| Crystal | Space group | Case | Method | Remark | V/N [Å³/atom] | measured |
|---|---|---|---|---|---|---|
| InGaAsSb | Pmm2 | -4.5% uniaxial strain along [100] | r²SCAN | - | 28.0 | - |
| Cu2ScMg | Fm-3m, No. 225 | -2% equibiaxial strain in (111) | PBEsol | - | 15.3 | - |
| SnCu2Mg3 | P4/mmm, No. 123 | - | PBEsol | - | 17.8 | - |
| TlTeS | P1, No. 1 | +2.25% equibiaxial strain in (001) | PBEsol | - | 29.4 | - |
| Ni4W | I4/m, No. 87 | - | HSE06 | - | 11.3 | volume = 11.67 Å³/atom (diffraction) |
| wurtzite BeSe | - | - | GFN1-xTB (tight binding) | - | 17.0 | - |
| Rh2LaBaGe2 | P4mm, No. 99 | - | HSE12s | doubtful: it relaxed to a cell whose proportions differ from the given one's by over 8% | 25.7 | - |
| HfTa2W3C6 | P4/mmm | - | HISS | - | 10.7 | - |
| Zn5Sr | F-43m, No. 216 | - | mBEEF | - | 19.3 | Zn5Sr (Pnma): volume = 19.59 Å³/atom (diffraction) |
| CoNi2AgAl4 | P4/mmm | - | SevenNet-0 (machine-learned potential) | - | 13.0 | - |
| TaNbMoAl | P4mm | - | r²SCAN | - | 16.8 | - |
| Ba2La2O2SeS2 | C2/m | - | r²SCAN | - | 26.9 | - |
| Ag2CaGe2 | I4/mmm, No. 139 | -2% axial strain in the [110] direction | r²SCAN | - | 20.2 | unstrained Ag2CaGe2 (I4/mmm): volume = 20.49 Å³/atom (diffraction) |
| Ti3ScN4 | Cmmm, No. 65 | - | r²SCAN | - | 9.9 | - |
| GaCuPtIr | F-43m, No. 216 | - | LDA | - | 13.2 | - |
| AlAgHg2Te4 | I-42m, No. 121 | - | r2SCAN+rVV10 | - | 32.5 | - |
| Mg3CdF8 | Immm | - | r²SCAN | - | 12.0 | - |
| ordered Ba1.5Sr0.5Ag2S3 | Cm, No. 8 | - | HSE06 | - | 25.2 | - |
| CuAgSr2As2 | P-6m2, No. 187 | - | MS1 | - | 24.0 | - |
| stannite CdCu2SiTe4 | I-42m, No. 121 | +3% equibiaxial strain in (110) | r²SCAN | - | 29.1 | - |
| Zn3S2Se | P3m1, No. 156 | +1.5% equibiaxial strain in (0001) | Stillinger-Weber (force field) | - | 21.2 | - |
| CuRbS | P63/mmc, No. 194 | - | vdW-DF2 | - | 25.7 | - |
| ScZrO | P4/nmm | - | SevenNet-0 (machine-learned potential) | - | 15.5 | - |
| Ag2Pt3Pd3 | P2/m, No. 10 | - | PET-OMAD-S (machine-learned potential) | - | 15.1 | - |